Computed values

When the point defect Co_Ti in titania-II in Pbcn, no. 60 (12.5% Co doping) is calculated with HSE06 (remark: doubtful), the theoretical largest energy gap near the Fermi level is 1.760 eV. In experiments on TiO2 (Pbcn), the optical gap is 3.18 eV (nanostructure, roughly, taken as an indirect gap, at an unstated temperature, by EELS and diffuse reflectance, on a nanocrystalline powder).

We ran PBEsol on the point defect Rb_Ba in Li2BaCaP2 in P-3m1, no. 164 (1 out of 4) and found that its theoretical largest energy gap near the Fermi level is 0.735 eV and its theoretical HOMO-LUMO energy gap ΔEHL is 0.000 eV.